According to r²SCAN0, TaCl4 (space group C2/m) has a mean atomic volume of 26.2 Å^3/atom. In the lab, it shows a volume of 24.57 Å³/atom (diffraction). At the BEEF-vdW level, CuHg(SeO₃)₂ (space group No. 14) shows a mean atomic volume of 16.4 Å^3/atom. Experimentally, it has a volume of 14.51 Å³/atom (293 K, diffraction). According to r²SCAN+U+rVV10, VOCl (space group No. 59) has a mean atomic volume of 16.4 Å^3/atom. Measurements on VOCl (Pmmn) find a volume of 16.44 Å³/atom (diffraction). At the BEEF-vdW level, rock-salt BaSe (space group Fm-3m) shows a mean atomic volume of 37.6 Å^3/atom. As measured, it has a volume of 35.94 Å³/atom (diffraction). According to RPBE, LaCuOTe (space group No. 129) has a mean atomic volume of 21.4 Å^3/atom. According to HSEsol, 3R-ZrCl₂ has a mean atomic volume of 22.4 Å^3/atom. Measurements on it find a volume of 21.33 Å³/atom (diffraction). At the SCAN level, Ti₂Ga (space group No. 194) shows a mean atomic volume of 15.9 Å^3/atom. As measured, it has a volume of 16.15 Å³/atom (diffraction). At the HSE06+D3 level, PbTaSe₂ (space group No. 187) shows a mean atomic volume of 22.9 Å^3/atom. Experimentally, it has a volume of 23.96 Å³/atom (diffraction). At the SCAN level, rutile CrO₂ shows a mean atomic volume of 9.4 Å^3/atom. Experiment gives it a volume of 9.50 Å³/atom (diffraction). At the BLYP level, antifluorite K₂O shows a mean atomic volume of 23.5 Å^3/atom. Experiment gives it a volume of 22.22 Å³/atom (diffraction). At the r²SCAN+D3 level, Na₃WO₄Cl (space group No. 129) shows a mean atomic volume of 16.1 Å^3/atom. When Na3WO4Cl (P4/nmm) is measured, the volume is 16.83 Å³/atom (293 K, diffraction). According to DFT-r2SCAN, diamond cubic Si has a mean atomic volume of 20.2 Å^3/atom. In the lab, Si (Fd-3m) shows a volume of 20.02 Å³/atom (diffraction). At the LAK level, Cs₂AgInCl₆ double perovskite (space group No. 225) shows a mean atomic volume of 29.7 Å^3/atom. Measurements on it find a volume of 28.68 Å³/atom (213 K, diffraction). According to DFT-r2SCAN, Cs₃Sb₂I₉ (space group No. 164) has a mean atomic volume of 47.5 Å^3/atom. In experiments on it, the volume is 46.04 Å³/atom (diffraction). At the revTPSS level, antifluorite K₂Te shows a mean atomic volume of 46.5 Å^3/atom. Measurements on it find a volume of 45.15 Å³/atom (diffraction). At the RPBE level, CuB₂O₄ (space group No. 122) shows a mean atomic volume of 9.4 Å^3/atom. When it is measured, the volume is 8.90 Å³/atom (diffraction). According to HSE06+D3, Cs₂AgVS₄ (space group No. 70) has a mean atomic volume of 29.1 Å^3/atom. In experiments on it, the volume is 30.87 Å³/atom (diffraction). According to B3LYP, NiTa2O6 (space group P42/mnm) has a mean atomic volume of 11.6 Å^3/atom. Measurements on it find a volume of 11.33 Å³/atom (diffraction). At the vdW-DF2 level, antifluorite Mg₂Pb shows a mean atomic volume of 29.6 Å^3/atom. In experiments on it, the volume is 26.62 Å³/atom (diffraction). At the rVV10 level, β-NaFeO₂ shows a mean atomic volume of 13.7 Å^3/atom. Measurements on NaFeO2 (Pna21) find a volume of 13.60 Å³/atom (diffraction). According to MS2, Lu₅Si₃ (space group No. 193) has a mean atomic volume of 21.9 Å^3/atom. In the lab, Lu5Si3 (P63/mcm) shows a volume of 22.35 Å³/atom (diffraction). According to revPBE+D3, CaFe₄Sb₁₂ (space group No. 204) has a mean atomic volume of 21.6 Å^3/atom. At the PET-MAD (a learned potential that was trained on r²SCAN), at its own relaxed structure and not DFT's level, spinel Na₂WO₄ shows a mean atomic volume of 13.3 Å^3/atom. When Na2WO4 (Fd-3m) is measured, the volume is 13.59 Å³/atom (298 K, diffraction). According to r²SCAN+D3, InBr3 (space group C2/m) has a mean atomic volume of 31.3 Å^3/atom. When InBr3 (C2/m) is measured, the volume is 30.33 Å³/atom (diffraction). At the vdW-DF3-opt2 level, Li₃Al₂ (space group No. 166) shows a mean atomic volume of 15.9 Å^3/atom. According to DFT-PBE, OsGe₂ (space group No. 12) has a mean atomic volume of 16.1 Å^3/atom. According to rev-vdW-DF2, H₄B₂O₄ (space group No. 14) has a mean atomic volume of 8.8 Å^3/atom. In the lab, it shows a volume of 8.98 Å³/atom (273 K, diffraction). According to DFT-HSE06, Zn₃As₂ (space group No. 137) has a mean atomic volume of 20.8 Å^3/atom. In experiments on it, the volume is 20.33 Å³/atom (diffraction). At the RPBE level, Heusler Pd₂ZrIn shows a mean atomic volume of 18.6 Å^3/atom. At the DFT-r2SCAN level, hexagonal TaSi₂ shows a mean atomic volume of 14.4 Å^3/atom. Measurements on it find a volume of 14.47 Å³/atom (diffraction). According to r²SCAN+D3, delta-MoN (space group No. 186) has a mean atomic volume of 9.9 Å^3/atom. Measurements on MoN (P63mc) find a volume of 10.01 Å³/atom (diffraction). According to AFQMC, magnesite (MgCO3) (space group R-3c) (on the r2SCAN structure) (remark: in a supercell of 10 atoms, carried to the infinite crystal by the RPA) has a mean atomic volume of 9.3 Å^3/atom. Measurements on MgCO3 (R-3c) find a volume of 9.31 Å³/atom (297 K, diffraction).